Compound  Space group  Case  experiment  Theory  Remark  Result
rhombohedral CsRbSBr$_3$I$_3$  R3m  -  -  PET-MAD-S 1.6 (machine-learned potential)  -  G$_{VRH}$ 5.76 GPa; aggregate Young's modulus Y (VRH) 14.69 GPa; C11 20.47 GPa; C12 6.48 GPa; C13 5.54 GPa; C33 22.42 GPa
monoclinic lutetium pyrosilicate  C2/m  -  optical gap = 7.15 eV (10 K, exciton peak in synchrotron VUV luminescence excitation)  PBE  -  calculated energy band gap 4.6 eV
(001) α-iron surface  -  9.8 Å thick layer  -  PBE  -  mean density of states in a window of roughly ±0.2 eV centred on E$_F$ 1.127 states/eV per atom; spin polarization around the Fermi energy -9.06 %; highest spin moment of any atom 3.074 μ_B
θ-aluminium oxide  -  -  Al2O3 (α, R-3c): formation enthalpy = -1675.7 kJ/mol, or -3.4735 eV/atom  PBE  -  E$_{form}$ -3.0 eV per atom
Hf5C2N3  C2/m  -  -  PBEsol  -  mean density of states in a window of roughly ±0.4 eV centred on E$_F$ 0.234 states/eV per atom
orthorhombic tungsten difluoride dioxide  Cmcm  -  -  LDA  doubtful: it includes the strain energy of another functional's geometry  E$_{form}$ -2.8 eV per atom
monoclinic MgCd$_2$Hg$_3$S$_6$  Cm  neutral mercury vacancy defect (Vac$_{Hg}$) (site 1 of 2), supercell size: 36 atoms  -  PBEsol+D3  doubtful  total spin moment per cell 0.485 μ_B; highest spin moment of any atom 0.089 μ_B
(10$\bar{1}$0) trigonal Hf$_2$ZrC$_3$ surface  P$\bar{3}$m1  8.6 Å thick layer  -  optB88-vdW  -  E$_{vac}$ − E$_F$ 4.2 eV
GeTiO$_3$  -  2D slab  -  PBEsol  -  a-axis lattice constant 4.982 angstrom; average nearest-neighbour interatomic distance 1.919 angstrom; height difference Δz between the highest and lowest atoms 4.059 angstrom; average bond length from Ge to its 3 closest atoms 1.959 angstrom
Ti4GeSi7  C2  -  -  r²SCAN  -  mean density of states in a window of roughly ±0.4 eV centred on E$_F$ 0.346 states/eV per atom
trigonal GaAl$_2$N$_3$  P$\bar{3}$m1  -  GaAl2N3 (alloy, P63mc): band gap = 4.87 eV (film, optical transmittance and reflectance)  HSE06@PBE  -  calculated lowest direct bandgap 5.482 eV
orthorhombic LiMnVO$_4$  Cmcm  -  volume = 11.45 Å³/atom (297 K, diffraction)  MACE-MPA-0 (machine-learned potential)  not the ground state  mean atomic volume 12 Å^3/atom
orthorhombic aluminium niobate  Cmc2$_1$  -  -  LDA  -  m$_e$* 2.40 m_0
trigonal LiAg$_2$  P$\bar{3}$m1  -  -  PBE  -  a-axis lattice constant 2.929 angstrom; c-axis length 6.865 angstrom; density 7.252 g/cc; average nearest-neighbour interatomic distance 2.779 angstrom; smallest interatomic separation 2.779 angstrom
(100) orthorhombic RhIrO$_4$ surface  Cmmm  12.8 Å thick layer  -  PBE  -  mean density of states in a window of roughly ±0.2 eV centred on E$_F$ 0.707 states/eV per atom
tetragonal PbTiO3  P4mm  Bi substituting for Ti, 25% Bi  -  TASK  -  total spin moment per cell 1 μ_B; highest spin moment of any atom 0.180 μ_B
anti-ReO3 cuprous nitride  -  neutral copper vacancy defect (Vac$_{Cu}$), supercell size: 32 atoms  -  r²SCAN  -  average nearest-neighbor outward relaxation at the defect site 0.019 angstrom; max. displacement of host atoms 0.066 angstrom
InGaAlAs3  Cm  -  -  PBEsol  doubtful: it includes the strain energy of another functional's geometry  E$_{form}$ -0.3 eV per atom
(110) cubic Li$_2$PdIn surface  F$\bar{4}$3m  6.7 Å thick layer  -  PW91  -  mean density of states in a window of roughly ±0.2 eV centred on E$_F$ 0.520 states/eV per atom
HfSnO4  P21/c  (001) surface, 10.8 Å film  -  PBEsol  -  VBM depth below vacuum 6.7 eV
fluorite-type nickel disilicide  -  -  -  r²SCAN  -  mean density of states in a window of roughly ±0.2 eV centred on E$_F$ 0.271 states/eV per atom; average electron speed at the Fermi level 6.651 10⁵ m/s
Ge9Si  Cm  -  -  HSE06  -  calculated width of the largest electronic gap close to E$_F$ 1.015 eV; calculated E$_{LUMO}$ − E$_{HOMO}$ 1.015 eV
MoCrC2  P-3m1  -  -  PBEsol  without LO-TO splitting  maximum zone-center phonon frequency (no LO-TO splitting) 735 1/cm
(001) monoclinic SiGe surface  C2/m  10.2-Å-thick slab passivated with hydrogen  -  PBE  -  calculated lowest direct bandgap 1.324 eV
YAl3P2N2  Cm  -  -  PBE  -  calculated energy band gap 0.8 eV
(11$\bar{2}$0) rhombohedral Cd$_4$S$_3$Te surface  R$\bar{3}$m  5.8 Å thick layer  -  AM05  doubtful: it includes the strain energy of another functional's geometry  surface energy 0.7 J m⁻²
δ-hafnium mononitride  -  -  -  WC  -  mean density of states in a window of roughly ±0.4 eV centred on E$_F$ 0.315 states/eV per atom
AlGaTe2  -  sheet  -  r2SCAN+rVV10  -  electron affinity χ 3.6 eV
hexagonal niobium disulphide  P6$_3$/mmc  tantalum atom occupying a niobium lattice site (Ta$_{Nb}$), 1/8 substitution  -  vdW-DF  doubtful: it includes the strain energy of another functional's geometry  substitution energy E$_{sub}$ 0.0 eV
cubic Ag$_3$Au$_5$Zn$_8$  Pm$\bar{3}$m  -  -  MACE-MPA-0 (machine-learned potential)  -  E$_{form}$ -0.2 eV per atom
rhombohedral AlBNP  R3m  neutral phosphorus interstitial (P$_{i}$), vs. pure elements, 28 atoms/cell  -  LDA  doubtful: it includes the strain energy of another functional's geometry  formation energy E$_f$ 5.1 eV
(001) tetragonal protactinium dicarbide surface  I4/mmm  15.2 Å thick layer  -  LDA  -  E$_{vac}$ − E$_F$ 4.7 eV